With PET-OMAD-S (machine-learned potential), we obtain for CdCu in P4/mmm a mean atomic volume of 15 Å³ per atom.
In experiments on unstrained ZnGeN2 (Pna21), the volume is 11.40 Å³/atom (diffraction). With PET-OMat-S+D3(BJ) (machine-learned potential), we obtain for ZnGeN2 in I-42d (+0.5% equibiaxial strain in (001)) a mean atomic volume of 11 Å³ per atom.
With PET-OMAD-S+D3(BJ) (machine-learned potential), we obtain for ordered GaTe0.25Se0.25S0.5 in Cm (-1% equibiaxial strain in (100)) a mean atomic volume of 23 Å³ per atom.
With DFT (r2SCAN), we obtain for Li2YO6I in R-3 (under an applied pressure of 16 GPa) a mean atomic volume of 10 Å³ per atom.
Calculations on Hf3Zn2In in P4/mmm with MACE-MPA-0 (machine-learned potential) yield a mean atomic volume of 19 Å³ per atom.
With PET-OMat-S (machine-learned potential), we obtain for RuCo2Ag in P3m1 a mean atomic volume of 13 Å³ per atom.
With PBEsol+D3(BJ), we obtain for InAl2BN4 in P-42m (+2% equibiaxial strain in (001)) a mean atomic volume of 10 Å³ per atom.
With DFT (LDA), we obtain for AgBC4N4 in P-43m (-1% uniaxial strain along [001]) a mean atomic volume of 18 Å³ per atom.
Calculations on KAgF2 in P63/mmc (+1.5% equibiaxial strain in (11-20)) with r²SCAN+D3(BJ) yield a mean atomic volume of 16 Å³ per atom.
Calculations on GeSiO4 in Cmmm with PET-OMat-S+D3(BJ) (machine-learned potential) yield a mean atomic volume of 9 Å³ per atom.
With vdW-DF3-opt1, we obtain for Ti3AuZn2 in P4mm a mean atomic volume of 16 Å³ per atom.
Calculations on SrAuCuGe2 in I-4m2 (+0.75% equibiaxial strain in (001)) with DFT (r2SCAN) yield a mean atomic volume of 20 Å³ per atom.
Experiment gives NaAsS2 (P21/c) a volume of 23.13 Å³/atom (diffraction). Calculations on NaAsS2 in Pm with WC yield a mean atomic volume of 22 Å³ per atom.
Calculations on BaLaGa2Ge2 in P-3m1 with DFT-PBEsol yield a mean atomic volume of 25 Å³ per atom.
Calculations on MgCu2S2 in P-3m1 with DFT (r2SCAN) yield a mean atomic volume of 15 Å³ per atom.
Calculations on FeCu3 in P4/mmm with EAM (force field) (remark: doubtful) yield a mean atomic volume of 12 Å³ per atom.
Calculations on CoAuCu in P3m1 (+2% equibiaxial strain in (11-20)) with MACE-MPA-0 (machine-learned potential) yield a mean atomic volume of 14 Å³ per atom.
With DFT (r2SCAN), we obtain for Rb4IrO4 in C2/m a mean atomic volume of 21 Å³ per atom.
With DFT-PBEsol, we obtain for BaSrCdAs2 in Cmc21 a mean atomic volume of 29 Å³ per atom.
Calculations on TiNbB4 in Pmmm (superlattice with a 1 + 1 repeat) with optPBE-vdW yield a mean atomic volume of 9 Å³ per atom.
Calculations on ordered Sc0.2Al0.8N in I-4m2 with PET-MAD-S 1.6+D3(BJ) (machine-learned potential) yield a mean atomic volume of 11 Å³ per atom.
Calculations on HfNb2TaC4 in Pmmm with PET-MAD-S 1.6 (machine-learned potential) yield a mean atomic volume of 11 Å³ per atom.
With DFT-PBEsol, we obtain for In2Au3Sb5 in R3m a mean atomic volume of 31 Å³ per atom.
With HSE03, we obtain for Ti2Zn2Sn in Cmmm a mean atomic volume of 17 Å³ per atom.
Calculations on ordered Hf0.25Zr0.75S0.75Se1.25 in P3m1 with rVV10 yield a mean atomic volume of 25 Å³ per atom.
With r²SCAN+D3(BJ), we obtain for WMoSe4 in Cm a mean atomic volume of 21 Å³ per atom.
With SevenNet-0 (machine-learned potential), we obtain for ordered Mo1.5W0.5N in Pmm2 a mean atomic volume of 12 Å³ per atom.
Calculations on Ga4NSb3 in Pmm2 with DFT (LDA) yield a mean atomic volume of 23 Å³ per atom.
With DFT-PBEsol, we obtain for Zn3CdSSe2Te in P1 (+1.6% uniaxial strain along [001]) a mean atomic volume of 24 Å³ per atom.
With PET-OMat-S+D3(BJ) (machine-learned potential), we obtain for ordered Sc0.5Ga0.25Al0.25N in P4/mmm (-1.2% equibiaxial strain in (001)) a mean atomic volume of 10 Å³ per atom.
Calculations on IrAsSe in P213 with PET-OMat-S (machine-learned potential) yield a mean atomic volume of 18 Å³ per atom.
With hybrid DFT (HSE06), we obtain for Ta10CoRh in I4/mmm a mean atomic volume of 17 Å³ per atom.